Computed values

ferrous chloride (C2/m), (001) in-plane biaxial strain of +1.5% / rev-vdW-DF2 (remark: not the ground state) / maximum first-shell Cl–neighbour separation r$_{max}$: 2.476 Å / out-of-plane strain ε$_{⊥}$ for the (001) orientation: -1.012 %
PbGeSiO$_{6}$ (P2) / SCAN / computed electronic band gap: 1.85 eV
alpha-quartz SiO2 (P3121) / DFT-PBE / bulk modulus: 31 GPa; vs measured: bulk modulus 37 GPa (α-quartz)
beta-bismuth monoiodide (C2/m), (100) in-plane biaxial strain of +1.2% / PET-MAD-S 1.6+D3(BJ) (machine-learned potential) / atomic volume: 41.2 Å3/atom; vs measured: unstrained BiI (C2/m): volume 39.78 Å³/atom (diffraction)
HfVS$_{4}$ (C2/m), ferromagnetically ordered / DFT-PBE / N(E) within ~0.4 eV of E$_{F}$: 0.478 states/eV per atom / spin polarization near the Fermi level: 75.27 % / highest spin moment of any atom: 1.318 μ_B
AgAuCuSn (P3m1) / PET-OMAD-S (machine-learned potential) / formation energy from the elements: 0.06 eV/atom
Ge$_{2}$Ti$_{2}$Te$_{5}$ (P-3m1) / rev-vdW-DF2 / atomic volume: 25.9 Å3/atom
Cd$_{3}$Pb (R-3m) / MACE-MPA-0 (machine-learned potential) / formation energy from the elements: 0.04 eV/atom
NbW$_{2}$CN$_{2}$ (Cm), (001) in-plane biaxial strain of -0.75% / DFT-PBEsol / atomic volume: 10.2 Å3/atom
MnAu (C2/m), (100) in-plane biaxial strain of -1% / DFT-PBEsol (remark: doubtful: a label or description may not fit the structure that was computed) / energy difference ΔE with respect to the unstrained lattice: 3.471 meV per atom / average in-plane stress (tensile positive): -3.192 GPa
Hf$_{3}$TiO$_{8}$ (I-42m) / DFT-PBE (remark: doubtful: it includes the strain energy of another functional's geometry) / formation energy from the elements: -3.32 eV/atom
CoNi2Si6 (Immm), +1.5% biaxial strain in the (001) plane / DFT-PBEsol / lattice parameter a: 3.840 Å / cell parameter along the b axis: 5.412 Å / c: 11.23 Å / crystallographic density D$_{x}$: 4.906 g/cm^3 / average nearest-neighbor distance: 2.311 Å / d$_{min}$(Ni–first shell): 2.324 Å
CdPbSSe (Pmm2), on the lattice of CdHgSSe / DFT-r2SCAN / average nearest-neighbor distance: 2.530 Å / average nearest-neighbor distance at the 4-coordinate Pb site: 2.748 Å
Ca$_{2}$PI (R-3m) / PBE+D3(BJ) / computed electronic band gap: 1.53 eV
PbGe (P6$_{3}$mc) / SevenNet-l3i5 (machine-learned potential) / c$_{44}$: 4.37 GPa / Poisson's ratio (Hill): 0.441 / polycrystalline P-wave velocity: 2.366 km/s / shear sound speed (polycrystalline): 0.770 km/s / Debye temperature from elastic constants: 81.08 K
molybdenum disulfide, 2D form, uniaxial ΔL/L$_{0}$ = -1.6% along the in-plane direction orthogonal to a shortest lattice vector / DFT (LDA) (remark: without LO-TO splitting) / highest-frequency Γ mode without LO–TO splitting: 479 cm⁻¹
CoAuSn2 (P-3m1) / DFT-PBE / lowest zone-center optical phonon frequency (negative if imaginary): 91.39 cm⁻¹
Sn$_{3}$Si$_{4}$C$_{5}$Ge$_{2}$ (Cm), under 3 GPa pressure / DFT-r2SCAN / computed electronic band gap: 0.00 eV
manganese pyrophosphate (P2$_{1}$/c), (001) in-plane biaxial strain of +1.6% / DFT-PBEsol (remark: not the ground state) / highest spin moment of any atom: 4.396 μ_B
titanium orthosilicate (Cmmm) / r2SCAN+rVV10 / computed direct gap E$_{g}$,dir: 1.529 eV
ZrV$_{2}$N$_{3}$ (I4/mmm) / PET-OMAD-S (machine-learned potential) / c$_{11}$: 454.6 GPa / c$_{12}$: 249.8 GPa / c$_{13}$: 110.0 GPa / c$_{33}$: 426.3 GPa / c$_{44}$: -17.37 GPa
Ba3ZrTi2O9 (Cmm2), +1.6% biaxial strain in the (100) plane, other dimensions held / DFT-PBEsol (remark: doubtful) / harmonic mean of the directional hole effective masses: 1.221 m_e
ReSSe (P-6m2) / rSCAN / N(E) within ~0.2 eV of E$_{F}$: 0.808 states/eV per atom
In$_{5}$ScN$_{6}$ (P31m), using the In$_{5}$AlN$_{6}$ cell parameters / DFT-r2SCAN / average nearest-neighbor distance: 2.098 Å / average nearest-neighbor distance at the 4-coordinate Sc site: 2.066 Å